Simulation summary

La16Al13 (P-62m)
functional: DFT-r2SCAN
surface energy of the lowest termination of the easiest face: 0.75 J/m²

brookite TiO2, Fe-for-Ti substitution
functional: the study of a defect (r2SCAN, against HSE06's band edges)
defect's formation energy in mid-gap, under the growth that favours it: 0.77 eV
defect's formation energy in mid-gap on its cheapest site, under the growth that favours it: 0.77 eV

A15 Nb3In
functional: DFT-r2SCAN
formation energy: -0.05 eV/atom

YZr2N3 (I4/mmm), (110) facet
functional: DFT-r2SCAN
adsorption energy of whole H2 in r2SCAN: -0.09 eV

ilmenite-type CaSnO3
functional: r2SCAN+rVV10
bulk modulus: 142 GPa
expt.: CaSnO3 (Pnma): bulk modulus 162.6 GPa (single crystal, single-crystal X-ray diffraction under pressure)

NbPd6Al (P4/mmm), (111) facet
functional: DFT-r2SCAN
surface energy: 1.78 J/m2

Sm2GaTe (Cmcm)
functional: DFT-r2SCAN
remark: 4f moments left out; the magnetic order is undecided
largest atomic moment: 0.09 μB
magnetisation: 0.04 T
size of the spin polarisation at Fermi level: 8 %
lead of parallel spins over the best other order: 1 meV per magnetic atom

Pb2Te3 (C2/c)
functional: r2SCAN+rVV10
magnetic moment: 0.00 μB/atom

RuRh2 (I4/mmm)
functional: DFT-r2SCAN
volume: 13.7 Å³/atom

ordered Mg0.2Zn0.8Se (P3m1)
functional: DFT-HSE06
theoretical band gap: 2.56 eV

LiNbO3-type ZnSnO3
functional: r2SCAN+rVV10
magnetic moment: 0.00 μB/atom

Zn2Mo3O8 (P63mc), (10-10) surface
functional: r2SCAN+U
surface energy: 1.93 J/m2

beta-LiAsSe2
functional: G0W0 from r2SCAN
theoretical band gap by G0W0: 0.96 eV
expt.: band gap 1.06 eV (powder)

ScWO4 (P2/c)
functional: r2SCAN+U
density: 7.08 g/cm³
energy above competing phases: 35 meV/atom

Mn3FeSi4 (R3), dilute Pb solute
functional: DFT-r2SCAN
heat of solution of Pb: 3.60 eV
heat of solution of Pb at saturation: 3.60 eV
change of volume by one atom of Pb: 14.7 Å³

GaSiO3 (I4_1/a)
functional: TASK
theoretical band gap: 4.67 eV